optB88-vdW+U run on MnTe [Cmc21] finished: magnetic moment = 0.0 μB/atom
DFT-PBEsol run on Pd3Sn [Pmmn, no. 59], +0.8% biaxial strain in the (100) plane finished: volume = 16 Å³/atom [lab value: unstrained Pd3Sn (Pm-3m): volume 15.61 Å³/atom (diffraction)]
BLYP run on α-Ga2O3 [R-3c, no. 167], at 2 GPa finished: computed smallest direct gap = 2.998 eV [lab value: Ga2O3 (α (corundum), R-3c) at ambient pressure: smallest direct gap 5.3 eV]
PBE+D3(BJ) run on InGaSSe [P-6m2, no. 187], -3% uniaxial strain along [0001], other dimensions held finished: energy relative to the unstrained cell = 3.443 meV/atom, uniaxial stress, positive in tension = -1.474 GPa
MACE-MPA-0 (machine-learned potential) run on VNbO4 [I-4m2, no. 119], +0.5% biaxial strain in the (100) plane finished: energy relative to the unstrained cell = 0.394 meV/atom, mean in-plane stress, positive in tension = 0.993 GPa
PET-OMat-S (machine-learned potential) run on Ta2SiGe3 [Amm2] finished: formation energy = -0.2 eV/atom
WC run on LuYAl2O6 [P4/mmm], at 8 GPa finished: hole mass (harmonic mean over directions) = 0.721 m_e
DFT-PBE run on VTe2, two-dimensional crystal finished: work function = 4.5 eV